{"formula": "Al2Te2ClI", "sg": "P1", "xc": "vdW-DF3-opt1", "volume [Å^3/atom]": 33.5}
{"formula": "sodium thallium zinc sulfide NaTlZnS₂", "sg": "C2/m", "xc": "DFT (r2SCAN)", "frequency of the lowest Γ-point optical mode (negative values denote imaginary frequencies) [cm^-1]": 30.39, "mean high-frequency relative permittivity": 5.315, "directionally averaged long-wavelength refractive index": 2.305}
{"formula": "Si3Ge5", "sg": "P-43m", "xc": "DFT (r2SCAN)", "average lattice thermal conductivity at room temperature [W m⁻¹ K⁻¹]": 67.79, "average κ_L at room temperature (isotopically pure) [W m⁻¹ K⁻¹]": 80.78}
{"formula": "rammelsbergite (NiAs2)", "sg": "Pnnm", "xc": "DFT (PBEsol)", "volume [Å^3/atom]": 16.0, "measured": "volume 16.29 Å³/atom (diffraction)"}
{"formula": "cadmium zinc telluride Cd₃ZnTe₄", "sg": "P3m1", "xc": "DFT (r2SCAN)", "remark": "without LO-TO splitting", "top zone-centre optical mode [cm^-1]": 179}
{"formula": "Ca1 F1 H3 K2", "sg": "Immm", "xc": "PET-MAD-S 1.6 (machine-learned potential)", "incompressibility [GPa]": 24}
{"formula": "copper cadmium zinc oxide CuCdZnO₃", "sg": "P-3m1", "xc": "r²SCAN+rVV10", "magnetization M [Bohr magnetons per atom]": 0.17}
{"formula": "Al3 As3 Ga2 P2", "sg": "R3m", "xc": "GFN1-xTB (tight binding)", "frequency of the lowest Γ-point optical mode (negative values denote imaginary frequencies) [cm^-1]": 39.98}
{"formula": "Li3TaS3Te", "sg": "R3m", "xc": "DFT (PBEsol)", "Debye temperature from elastic wave velocities [K]": 150.9}
{"formula": "MgTiIrIn", "sg": "F-43m", "xc": "SCAN+rVV10", "formation energy [eV atom⁻¹]": -0.57}
{"formula": "Cs2PbZnF6", "sg": "Fm-3m", "xc": "optB88-vdW", "formation energy [eV atom⁻¹]": -2.82}
{"formula": "ZrAg₂In intermetallic", "sg": "P2/m", "xc": "BEEF-vdW", "volume [Å^3/atom]": 21.2}
{"formula": "O2 Po1", "sg": "Fm-3m", "xc": "SOGGA", "volume [Å^3/atom]": 13.3, "measured": "volume 15.33 Å³/atom (diffraction)"}
{"formula": "K1 Na1 Sc1 Se4 Y1", "sg": "P2/m", "xc": "DFT (PBEsol)", "volume [Å^3/atom]": 25.6}
{"formula": "Ba2STe", "sg": "P4/mmm", "xc": "MS2", "computed band-gap energy [eV]": 2.01}
{"formula": "TaPt", "sg": "Cmcm", "xc": "DFT (PBEsol)", "formation energy [eV atom⁻¹]": -0.57}